Task: estimate the PBE+U result for Li2Ni3GaO6 in C2, #5.
Answer: lattice constant a 5.117 Å, cell parameter along the b axis 8.833 Å, c-axis lattice parameter 9.789 Å and angle β between the conventional lattice vectors a and c 100.0 degrees

Task: estimate the DFT-PBEsol result for Cu5CoSn2 in Pmm2, #25 (P = 10 GPa).
Answer: electronic density of states at the Fermi level N(E_F) 0.494 states/eV per atom

Q: What does GW (G0W0@PBE) give for Cs2O6IBr in Cm, #8?
A: The calculated minimum direct band gap is 5.199 eV.

Q: What does DFT-HSE06 give for ZrHfSe4 in P-4m2 (at 0.5 GPa)?
A: The calculated E_g is 0.92 eV.

Q: What does r²SCAN+rVV10 give for SnAsBr in P3m1, #156 (remark: doubtful)?
A: The m_h* (harmonic average over directions) is 0.261 m₀.

Measurements on unstrained LiFeS2O8 (P21/c) find an ordered moment of 4.33 μB (for Fe, 1.85 K, neutron powder diffraction).
Q: What does PBE+U give for LiFeS2O8 in C2/m, #12 ((100) in-plane biaxial strain of -1.5%)?
A: The highest spin moment of any atom is 4.174 μ_B.

Q: What does DFT-PBE give for Ga2AlPAs2 in P3m1, #156?
A: The formation enthalpy is -0.43 eV per atom.

Q: What does RPBE give for AgCuCo in I4mm, #107 (P = 3 GPa)?
A: The calculated E_g is 0.00 eV.